compound	symmetry	system	method	remark	highest phonon wavenumber at q = 0 (without LO–TO splitting) [1/cm]	measured
HfPtSe4	P2/m	-	PBE+D3(BJ)	without LO-TO splitting	223	-
Ge5C3	P3m1	-	GFN1-xTB (tight binding)	without LO-TO splitting	1016	-
CuCo3	P-3m1	-	PET-OMat-S (machine-learned potential)	without LO-TO splitting	274	-
Ge	-	two-dimensional structure	DFT (PBE)	without LO-TO splitting	317	-
ordered HgS0.5Se0.5	P3m1	+2.4% biaxial strain parallel to (0001), zero out-of-plane strain	DFT (PBEsol)	without LO-TO splitting	227	-
beta-LiAl	Fd-3m	-2% biaxial strain in the (111) plane	DFT (PBEsol)	without LO-TO splitting	400	-
GaSb	I-4m2	-0.75% axial strain in the [110] direction	RPBE	without LO-TO splitting	128	unstrained GaSb (zinc blende, F-43m): highest zone-centre phonon = 225.6 cm⁻¹ (Raman scattering)
Ru6PbGe	P-6m2	-	SevenNet-l3i5 (machine-learned potential)	without LO-TO splitting	200	-